Formula & Space group & System & Functional & Result & experiment \\
\hline
BaC2 & C2/c & - & DFT-PBE & mean atomic volume 23.6 Å3/atom & - \\
LaB2O4Cl & P-1 & at 12 GPa & DFT-PBEsol & lattice constant a 4.128 angstrom; cell parameter along the b axis 6.409 angstrom; cell parameter along the c axis 7.507 angstrom; ρ_calc 4.619 g/cm^3; average nearest-neighbor distance ⟨dNN⟩ 1.626 angstrom; minimum first-shell distance around La 2.344 angstrom & LaB2O4Cl (P-1): a = 4.235, b = 6.622, c = 8.193 Å (diffraction, on the paper's own axes) \\
Li2CoOF2 & P4/nmm & - & PBE+U & lattice constant a 2.930 angstrom; cell parameter along the c axis 12.67 angstrom & - \\
SnGe6Si & Cm & -3% biaxial strain in the (001) plane & PET-OMAD-S (machine-learned potential) & mean atomic volume 22.9 Å3/atom & - \\
Nb2TiCrN4 & P2/m & - & PET-OMat-S (machine-learned potential) & heat of formation -1.01 eV atom⁻¹ & - \\
Hg5Zn3SSe7 & R3m & - & DFT-PBEsol & mean atomic volume 26.0 Å3/atom & - \\
In2S2Te & I4/mmm & - & DFT-PBEsol & electronic density of states near the Fermi level (within about 0.2 eV) 0.765 states/eV per atom & - \\
CuGaSi & F-43m & - & PET-OMat-S (machine-learned potential) & B0 84 GPa & - \\
Gd3ZnGe2 & Pnma & - & PBE+U & lattice constant a 11.75 angstrom; cell parameter along the b axis 4.251 angstrom; cell parameter along the c axis 11.62 angstrom & - \\
alpha-CsCl & Pm-3m & - & DFT-PBEsol & relative permittivity εr (electronic contribution, averaged over directions) 2.992; orientationally averaged refractive index in the long-wavelength limit 1.730; birefringence n∥ − n⊥ relative to the optic axis 0.000 & electronic permittivity 2.6 (square of refractive index), refractive index 1.62 (cubic, single crystal, at 2000 nm, 298 K) \\
S & P3_121 & +1.5% biaxial strain in the (0001) plane & revPBE+D3 & ΔE vs. the undeformed cell 0.769 meV per atom; mean in-plane stress (negative in compression) 0.295 GPa & - \\
CoNiSi4 & R-3m & +0.75% uniaxial strain along [0001] & GFN1-xTB (tight binding) & ΔE vs. the undeformed cell 0.299 meV per atom; applied uniaxial stress (σ > 0 for tension) 0.846 GPa & - \\
WMoSSe3 & Cm & - & GFN1-xTB (tight binding) & B0 52 GPa & - \\
Sn2SeO3 & R-3m & - & DFT-PBEsol & isotropic shear modulus μ (Hill approximation) 42.96 GPa; modulus of elasticity (Hill average) 108.6 GPa; C11 129.8 GPa; C12 42.99 GPa; C13 47.76 GPa & - \\
CdSn3S4 & R-3m & +3% uniaxial strain along [0001], other dimensions held & PET-MAD-S 1.6 (machine-learned potential) & ΔE vs. the undeformed cell 5.883 meV per atom; applied uniaxial stress (σ > 0 for tension) 2.612 GPa & - \\
Ta3Ir2Co6Al & Cm & at 12 GPa & DFT-r2SCAN & mean atomic volume 12.6 Å3/atom & - \\